According to PBE, Sr3Ti2HfO9 [P4/mmm] has a V/N of 12.9 A^3/atom. According to PET-MAD-S 1.6 (machine-learned potential), FeNiB2 [Pmn2_1] has a V/N of 7.7 A^3/atom. At the PBEsol level, CoAg2Cu [P2/m] ((010) in-plane biaxial strain of +0.8%) shows a V/N of 14.1 A^3/atom. According to PET-OMAD-S (machine-learned potential), cubic disodium tungstate (under 5 GPa) has a V/N of 12.6 A^3/atom. Measurements on Na2WO4 (Fd-3m) at ambient pressure find a volume of 13.59 Å³/atom (298 K, diffraction). According to CHGNet 0.3.0 (machine-learned potential), SnSi3Ge4 [Amm2] ((001) in-plane biaxial strain of -2%) has a V/N of 23.6 A^3/atom. At the PET-MAD-S 1.6 (machine-learned potential) level, cubic BTO [Pm-3m] ((001) in-plane biaxial strain of -0.8%) shows a V/N of 12.6 A^3/atom. Measurements on unstrained BaTiO3 (Pm-3m) find a volume of 13.61 Å³/atom (diffraction). According to r2SCAN, AlN (aluminum nitride) ((0001) in-plane biaxial strain of +3.6%) has a V/N of 10.9 A^3/atom. In experiments on unstrained AlN (P63mc), the volume is 10.43 Å³/atom (diffraction). According to CHGNet 0.3.0 (machine-learned potential), bcc iron [Im-3m] has a V/N of 11.5 A^3/atom. Measurements on it find a volume of 11.78 Å³/atom (298 K, diffraction).